Q: What does GGA-PBEsol give for VPO5 in C2/m (applied [010]–[100] shear of +1.5%)?
A: The nearest-neighbor distance averaged over all atoms is 1.551 Å, the minimum first-shell distance around O is 1.541 Å and the longest O bond length in the first coordination shell is 1.567 Å.

Task: estimate the GGA-PBEsol result for ordered In0.5Al0.5N in R-3m.
Answer: calculated Eg (direct) 2.260 eV
In the lab, In0.5Al0.5N (alloy, wurtzite, P63mc) shows an optical gap of 2.56 eV (film, sputtered on sapphire, degenerate n-type 10^20-10^21 cm-3, Burstein-Moss shifted).

Q: What does PET-OMAD-S (machine-learned potential) give for SrHfCu8Ge2 in Cmmm?
A: The minimum optical phonon frequency ω_min at the Γ point (imaginary modes negative) is 55.95 1/cm.

Q: What does GGA-PBEsol give for NiAsO3 in R3c (remark: not the ground state)?
A: The mean density of states in a window of roughly ±0.4 eV centred on EF is 0.331 states/eV per atom, the spin polarisation near the Fermi level is -8.50 % and the maximum atom-resolved spin moment is 1.451 Bohr magnetons.

Q: What does PBE+U give for Eu2AlTaO6 in Fm-3m?
A: The unit-cell parameter a is 7.860 Å.

Task: estimate the PET-MAD-S 1.6 (machine-learned potential) result for B2 NiAl in Pm-3m (at 4 GPa).
Answer: average volume per atom 11.4 A^3/atom
When NiAl (Pm-3m) at ambient pressure is measured, the volume is 11.96 Å³/atom (diffraction).

Q: What does GGA-PBE give for TiPtNi2Si4 in Pm (under biaxial strain of -0.8% in the (001) plane)?
A: The unit-cell parameter a is 5.384 Å, the cell parameter along the b axis is 3.703 Å, the cell length c is 5.790 Å, the calculated density is 7.058 g/cm3, the nearest-neighbor distance averaged over all atoms is 2.356 Å and the minimum first-shell distance around Ni is 2.278 Å.

Task: estimate the SevenNet-0 (machine-learned potential) result for ScAlO3 in R3c (under biaxial strain of -1.5% in the (0001) plane) (remark: without LO-TO splitting).
Answer: highest-frequency Γ mode without LO–TO splitting 712 1/cm

Task: estimate the r²SCAN result for Nb2CN in P4/nmm (-1.6% uniaxial strain along [001]).
Answer: average volume per atom 10.9 A^3/atom

Task: estimate the GGA-PBE result for SiO2 in P6222 (-3% biaxial strain in the (10-10) plane).
Answer: average volume per atom 13.6 A^3/atom
In the lab, unstrained SiO2 (P6222) shows a volume of 13.23 Å³/atom (diffraction).

Task: estimate the r²SCAN result for Ca5Ga2As6 in Pbam (2 GPa).
Answer: longest Ga bond length in the first coordination shell 2.660 Å and relative volume variation -3.401 %

Q: What does GGA-PBEsol give for ordered Ge0.2Si0.8C in I-4m2?
A: The calculated Eg (direct) is 1.469 eV.

Task: estimate the PBE+D3(BJ) result for VPtS2Se2 in P3m1.
Answer: ΔEf -0.55 eV per atom

Task: estimate the GGA-PBE result for a free-standing 2D crystal of LiBiCl4 (under an in-plane biaxial strain of +1.5%).
Answer: calculated Eg 2.84 eV

Q: What does MACE-MPA-0 (machine-learned potential) give for CsH2AsO4 in P21/m (+1% uniaxial strain along [100])?
A: The average volume per atom is 16.8 A^3/atom.
In experiments on unstrained CsH2AsO4 (Fdd2), the volume is 15.72 Å³/atom (diffraction).

Task: estimate the GGA-PBEsol result for LuAlO3 in P63/mmc (-1.5% biaxial strain in the (10-10) plane).
Answer: average volume per atom 11.1 A^3/atom

Q: What does MACE-MPA-0 (machine-learned potential) give for KSrZrNbO6 in P4_2/mmc?
A: The bulk elastic modulus is 153 GPa.

Task: estimate the GGA-PBE result for Pb6SSe5 in P2/m (remark: doubtful).
Answer: mh* (harmonic average over directions) 0.131 m0

Task: estimate the optB88-vdW result for Hf3MoTi2N6 in C2/m.
Answer: ΔEf -1.82 eV per atom

Q: What does PET-MAD-S 1.6 (machine-learned potential) give for SrAl4 in I4/mmm (uniaxial [001] strain of +1.5%)?
A: The minimum optical phonon frequency ω_min at the Γ point (imaginary modes negative) is 98.88 1/cm.

Q: What does GGA-PBE give for LiLu4AlSe8 in F-43m (under biaxial strain of +1.2% in the (110) plane)?
A: The electron band mass is 0.26 m0.

Q: What does GGA-PBE give for chalcopyrite CuInSe2 (uniaxially strained by +2.25% along [110], zero transverse strain)?
A: The nearest-neighbor distance averaged over all atoms is 2.515 Å, the minimum first-shell distance around Se is 2.463 Å and the longest Se bond length in the first coordination shell is 2.681 Å.

Task: estimate the MACE-MPA-0 (machine-learned potential) result for Zr5VN6 in C2/m.
Answer: minimum optical phonon frequency ω_min at the Γ point (imaginary modes negative) 83.93 1/cm

Q: What does rVV10 give for ordered W0.5Mo0.5Te2 in P-6m2 (uniaxial [1-100] strain of -1.6%)?
A: The unit-cell parameter a is 3.558 Å, the cell length c is 14.29 Å, the calculated density is 8.294 g/cm3, the nearest-neighbor distance averaged over all atoms is 2.755 Å, the minimum first-shell distance around W is 2.757 Å and the longest W bond length in the first coordination shell is 2.769 Å.

Q: What does PET-OMAD-S (machine-learned potential) give for MgCdSSe in P3m1 (+1.2% uniaxial strain along [11-20])?
A: The average volume per atom is 25.4 A^3/atom.

Task: estimate the GGA-PBE result for Y2Sc3N5 in C2/m (under biaxial strain of +0.75% in the (001) plane).
Answer: unit-cell parameter a 11.05 Å, cell parameter along the b axis 3.322 Å, cell length c 8.087 Å, calculated density 4.928 g/cm3, nearest-neighbor distance averaged over all atoms 2.283 Å and minimum first-shell distance around Sc 2.262 Å

Q: What does DFT-LDA give for body-centered cubic W?
A: The C44 is 151.8 GPa.
Experiment gives it a C44 of 152.7 GPa (single crystal, 293 K, ultrasonic).

Task: estimate the GGA-PBEsol result for PbTiO3 in I4/mcm.
Answer: calculated Eg 1.58 eV

Q: What does PET-OMat-S (machine-learned potential) give for TiNiGeSi in Pmn2_1?
A: The average volume per atom is 13.9 A^3/atom.

Task: estimate the GGA-PBEsol result for cubic BaTiO3 in Pm-3m (remark: without LO-TO splitting).
Answer: highest-frequency Γ mode without LO–TO splitting 464 1/cm
As measured, BaTiO3 (P4mm) has a highest zone-centre phonon of 519 cm⁻¹ (polycrystal, Raman).

Task: estimate the PBE+D3(BJ) result for HfSn3S7Se in P3m1.
Answer: electron band mass 0.49 m0

Task: estimate the SevenNet-0 (machine-learned potential) result for hexagonal FeTe in P6_3/mmc (initial space group P63/mmc).
Answer: average volume per atom 18.3 A^3/atom
Measurements on it find a volume of 17.67 Å³/atom (diffraction).